First-principles data

[HSE06] MgPt6Ga (space group P4/mmm): DOS within ~0.2 eV of EF = 0.535 states/eV per atom, modulus of rigidity (Hill average) = 85.96 GPa, E_Hill = 228.8 GPa, stiffness matrix element C11 = 299.6 GPa, stiffness matrix element C12 = 189.5 GPa, stiffness matrix element C13 = 185.0 GPa
[r2SCAN] SnSi2O6 (space group No. 21), ε_biax = +2.4% in the (001) plane: atomic volume = 16 Å³/atom
[PBEsol] SrLaCu2Ge12 (space group No. 139), ε_biax = -1% in the (100) plane: calculated Eg = 0.0 eV
[SevenNet-l3i5 (machine-learned potential)] Ta6NiAs2 (space group No. 189): enthalpy of formation = -0.4 eV/atom
[HSE06+D3(BJ)] CaSnZn2O4 (space group No. 44): calculated direct band gap = 2.038 eV
[HSE06] Zr3TaGa2 (space group No. 164): calculated Eg = 0.0 eV
[vdW-DF-cx] InAl2 (space group No. 164), ε_biax = -1% in the (0001) plane: calculated Eg = 0.0 eV
[r2SCAN] BaBiO3 (space group Pm-3m): DOS within ~0.2 eV of EF = 0.152 states/eV per atom, modulus of rigidity (Hill average) = 64.84 GPa, E_Hill = 165.3 GPa, stiffness matrix element C11 = 235.2 GPa, stiffness matrix element C12 = 65.59 GPa, stiffness matrix element C44 = 54.13 GPa
[r2SCAN+D3(BJ)] C10H2CuF12O4 (space group P-1), at 4 GPa: atomic volume = 10 Å³/atom; vs measured: C10H2CuF12O4 (P-1) at ambient pressure: volume 12.02 Å³/atom (100 K, diffraction)
[r2SCAN] Ta2CrFe (space group No. 225): atomic volume = 14 Å³/atom
[LDA (VWN)] MgPb4SSe4 (space group No. 87): hole effective mass mh* harmonically averaged over directions = 0.201 m0
[PBEsol] AgAu2Pb (space group No. 36), ε_biax = -2.25% in the (100) plane: atomic volume = 20 Å³/atom
[PET-OMat-S (machine-learned potential)] Cu4SiGeS6 (space group No. 1): atomic volume = 18 Å³/atom
[EAM (force field)] CoCu2 (space group P21/m) (remark: not the ground state): modulus of rigidity (Hill average) = 57.62 GPa, E_Hill = 150.1 GPa, highest zone-center phonon frequency of the computed cell = 293.4 1/cm, Poisson's ratio from the Hill-averaged bulk and shear moduli = 0.303, isotropic aggregate VP = 4.784 km/s, isotropic aggregate VS = 2.546 km/s
[PBEsol] K2MnBr4 (space group I4/mmm) (remark: not the ground state): magnetic moment = 0.7 μB/atom
[SCAN+rVV10] CaEuFe4Si4 (space group No. 65), ε_biax = -1% in the (010) plane (remark: doubtful: the average over energy may be far from the value at the Fermi level itself, and can even change the other way): DOS within ~0.2 eV of EF = 0.942 states/eV per atom
[r2SCAN] Ru5Rh (space group C2/m), +1.2% biaxial strain in the (001) plane: unit-cell edge length a = 9.858 angstrom, b-axis lattice constant = 2.734 angstrom, unit-cell edge length c = 12.58 angstrom, density = 12.26 g cm⁻³, mean distance to the closest neighbouring atom = 2.631 angstrom, shortest Rh–X distance (X in the first shell) = 2.657 angstrom
[HSE06] Th4N2Bi2SO (space group No. 21): calculated Eg = 0.6 eV
[LDA] CaFeAs2O6 (space group No. 146): largest on-site spin moment = 3.826 μ_B
[PBEsol] Ni3In4Sn (space group No. 99), uniaxially strained by +2.25% along [110] (remark: doubtful): DOS within ~0.2 eV of EF = 0.478 states/eV per atom
[PBEsol] CaO6Cl2 (space group C2/c): modulus of rigidity (Hill average) = 15.01 GPa, E_Hill = 38.87 GPa, Poisson's ratio from the Hill-averaged bulk and shear moduli = 0.294, isotropic aggregate VP = 4.348 km/s, isotropic aggregate VS = 2.347 km/s
[HSE06] Cs2AlInC4O12 (space group No. 2): enthalpy of formation = -1.8 eV/atom
[vdW-DF2] RuCo2Ni2 (space group No. 12): enthalpy of formation = 0.1 eV/atom
[vdW-DF2] MgCoGe (space group P4/nmm): DOS within ~0.2 eV of EF = 0.775 states/eV per atom, modulus of rigidity (Hill average) = 37.13 GPa, E_Hill = 96.42 GPa, stiffness matrix element C11 = 132.7 GPa, stiffness matrix element C12 = 36.53 GPa, stiffness matrix element C13 = 59.74 GPa